According to r2SCAN+rVV10, the (001) surface of FeCo3Ge [Cmcm] (4.0 Å film) has a computed energy gap of 0.00 eV. According to PET-OMat-S (machine-learned potential), FeTaZr2 [No. 99] has a ΔEf of -0.04 eV atom⁻¹. At the PET-OMat-S (machine-learned potential) level, Cu_Ni in NiRu5 [No. 155] (1-in-4 replacement) shows a substitution energy E_sub of 0.49 eV. At the PBEsol level, a (0001) slab of Zn2PdMg4 (approximately 7 Å thick, indexed in the unit cell of the ordered structure) shows a DOS near EF (about ±0.2 eV) of 0.412 states/eV per atom. At the PBEsol level, Al7Ni [No. 225] (remark: doubtful) shows a DOS near EF (about ±0.4 eV) of 0.465 states/eV per atom. According to r²SCAN, the (100) surface of SnAuSb2 [No. 65] (11.8-Å-thick slab) has a DOS near EF (about ±0.2 eV) of 0.518 states/eV per atom. According to PBEsol, MoVSi [No. 189] has a DOS near EF (about ±0.4 eV) of 0.609 states/eV per atom. According to r²SCAN, the (010) surface of AlZn2Ba2 [No. 12] (4.9-Å-thick slab) has an E_surf of 0.45 J/m². At the r2SCAN+D3(BJ)-ATM level, the (010) surface of Sc3P2 [No. 62] (7.5-Å-thick slab) shows a DOS near EF (about ±0.2 eV) of 0.743 states/eV per atom. At the HSE06 level, the (110) surface of ordered Hf0.6Zr0.4C [No. 139] (6.9-Å-thick slab) shows a vacuum work function of 3.81 eV. At the r²SCAN level, the (11-20) surface of Ru3Mo2W [No. 187] (6.9-Å-thick slab) shows a computed energy gap of 0.00 eV. At the r2SCAN+D4 level, O_i⁰ in Al4GaAs2Sb3 [No. 1] (relative to the pure elements, supercell of 40 atoms) (remark: doubtful: it includes the strain energy of another functional's geometry) shows a formation energy E_f of -1.69 eV. At the HSE06 level, the (11-20) surface of Sc2In3N5 [R3m] (3.5 Å film) shows a computed lowest direct bandgap of 2.252 eV. According to PET-MAD-S 1.6 (machine-learned potential), Al6Rh6Si2Ge [No. 148] has a shear modulus (VRH average) of 72.69 GPa, an aggregate Young's modulus Y (VRH) of 190.5 GPa, a frequency of the highest optical mode at Γ in the computed cell of 372.9 cm-1, an energy relative to the composition-weighted average of Rh2Al2Si and Rh2Al2Ge in their P-3m1 forms of 1.536 meV atom⁻¹, a ν (Hill average) of 0.310 and a longitudinal acoustic velocity (polycrystalline average) of 6.262 km s⁻¹. At the PBEsol level, Co5IrSc6 [No. 12] shows a lattice parameter along the a axis of 4.383 Å, a unit-cell parameter b of 13.13 Å and a cell length c of 6.188 Å. According to r²SCAN, the (100) surface of Zn2Cr3O8 [C2/m] (9.5 Å film) has a valence band maximum below the vacuum level of 5.91 eV. According to MEAM (force field), Co5Cu2 [R-3m] has a shear modulus (VRH average) of 72.51 GPa, an aggregate Young's modulus Y (VRH) of 193.4 GPa, an elastic tensor component C11 of 309.6 GPa, an elastic tensor component C12 of 145.7 GPa, an elastic tensor component C13 of 135.5 GPa and an elastic tensor component C33 of 291.0 GPa. According to LDA, the (11-20) surface of Pb4MgS2Se3 [No. 160] (6.2-Å-thick slab) (remark: doubtful: it includes the strain energy of another functional's geometry) has an E_surf of 0.64 J/m². According to r²SCAN, V_Br⁰ in NaO2Br [No. 14] (relative to the pure elements, supercell of 32 atoms) has a formation energy E_f of 1.00 eV. According to AM05, the (11-20) surface of CuNiSr2P2 [No. 187] (5.9-Å-thick slab) has a vacuum work function of 2.78 eV. According to HSE06, the (100) surface of Ga2Pt2Ba [No. 129] (8.9-Å-thick slab) has a computed energy gap of 0.00 eV. At the r²SCAN level, Rh_W in hexagonal tungsten silicide (1-in-9 replacement) shows a lattice parameter along the a axis of 4.589 Å, a cell length c of 6.596 Å, a mean dopant–neighbour distance over the 10 closest atoms of 2.627 Å and a relative change in mean atomic volume of 0.537 %. At the r2SCAN+D3(BJ) level, In_Bi (next to 2 S and 4 Te) in Bi2Sb4STe8 [No. 1] (1-in-4 replacement) shows a lattice parameter along the a axis of 4.289 Å, a unit-cell parameter b of 10.64 Å, a cell length c of 11.23 Å, a mean dopant–neighbour distance over the 6 closest atoms of 2.904 Å and a relative change in mean atomic volume of -0.310 %. According to PBEsol, the (111) surface of Cs2PoI6 [Fm-3m] (6.8 Å film) has a valence band maximum below the vacuum level of 5.86 eV. According to PET-MAD-S 1.6+D3(BJ) (machine-learned potential), Al3InAs3Sb [No. 8] (remark: without LO-TO splitting) has a top zone-centre optical mode of 367 cm-1. According to LDA, TiHf2N2 [No. 12] has a computed energy gap of 0.00 eV. According to r²SCAN, Cu_i⁰ in Zn4CdMg3S8 [No. 8] (32-atom supercell) (remark: doubtful: the moment doesn't fit the electron count, so bands are partly filled on this k-mesh) has a net spin magnetisation per cell of 0.778 Bohr magnetons and a largest local magnetic moment (spin contribution) of 0.129 Bohr magnetons. At the PBEsol level, Y2SiSe [I41/amd] shows a softest optical mode frequency at q = 0 (negative if unstable) of 93.28 cm-1. According to PBEsol, V_Zr⁰ (next to 3 C and 3 N) in Zr8C4N3O [No. 166] (relative to the pure elements, supercell of 32 atoms) has a formation energy E_f of 6.39 eV. According to LDA, MgCdS2 [P-4m2] (remark: doubtful: it includes the strain energy of another functional's geometry) has an energy relative to the composition-weighted average of CdS and MgS in their F-43m forms of -1.226 meV atom⁻¹. At the PBEsol level, V_Si⁰ (site 6 of 8) in Ni3Pt5Si8 [No. 6] (relative to the pure elements, supercell of 32 atoms) shows a formation energy E_f of 1.19 eV. Experimentally, BaZrO3 (cubic perovskite, Pm-3m) has a formation enthalpy of -1780 kJ/mol (powder, 298.15 K, emf third-law analysis combined with binary oxide data). According to PBEsol, BaZrO3 [R-3] has a ΔEf of -3.31 eV atom⁻¹.